Computed values

simple cubic elemental bismuth was studied in r2SCAN, where its density of states within about 0.2 eV of the Fermi level equals 0.515 states/eV per atom and its mean Fermi velocity equals 17.76 10⁵ m/s.
Within PBEsol, V2STe3 in #164 (at the lattice parameters of Mo2STe3) is found to have a calculated band gap of 0.00 eV.
InGa2Al3As6 in #6 was studied in PET-MAD-S 1.6+D3(BJ) (machine-learned potential), where its volume equals 23.4 Å³/atom.
MgCdZnO3 in #8 was studied in SevenNet-l3i5 (machine-learned potential), where its shear modulus (Hill average) equals 33.02 GPa and its Young's modulus (Hill average) equals 90.17 GPa.
Within GFN1-xTB (tight binding), AlGaAs2 in #115 (+1.6% isotropic strain within the (001) plane) is found to have an energy relative to the unstrained cell of 2.693 meV/atom and a mean in-plane stress, positive in tension of 1.147 GPa.
cuprite red copper oxide (+1.5% uniaxial strain parallel to [110]) was studied in PBE (remark: without LO-TO splitting), where its highest zone-center phonon equals 607 cm-1. When unstrained Cu2O (Pn-3m) is measured, the highest zone-centre phonon is 637 cm⁻¹ (Γ4- (Γ15-) mode).
Within PBE, TaMnCoAl in #216 is found to have a density of 10.20 g/cm³, a mean distance to the nearest neighbour of 2.572 Å, a lattice constant a of 5.940 Å and a mean distance from the Ta site to its 8 nearest neighbours of 2.572 Å.
HfTi3O8 in #8 (at 5 GPa) was studied in PBE, where its lattice constant a equals 12.51 Å, its lattice constant b equals 3.838 Å, its lattice constant c equals 8.733 Å, its density equals 4.983 g/cm³, its mean distance to the nearest neighbour equals 1.857 Å and its shortest distance from Hf to its first shell of neighbours equals 1.942 Å.
Pb2SnTiO6 in #160 was studied in PBEsol+U (remark: doubtful: it includes the strain energy of another functional's geometry), where its energy relative to the P4/mmm structure equals -19.01 meV/atom.
Mo2Se3Te in #156 was studied in PBE+rVV10L, where its calculated smallest direct gap equals 1.051 eV. As measured, Mo2Se3Te (alloy, P63/mmc) has an optical gap of 1.42 eV (1 layer, photoluminescence peak).
Within PBE, GeScGaS4 in I-4m2 is found to have a density of 3.746 g/cm³, a mean distance to the nearest neighbour of 2.527 Å, a lattice constant a of 5.211 Å, a lattice constant c of 10.30 Å and a mean distance from the Sc site to its 6 nearest neighbours of 2.588 Å.
Within r2SCAN, LaLuV2O8 in #119 (remark: doubtful) is found to have a hole mass (harmonic mean over directions) of 1.465 m_e.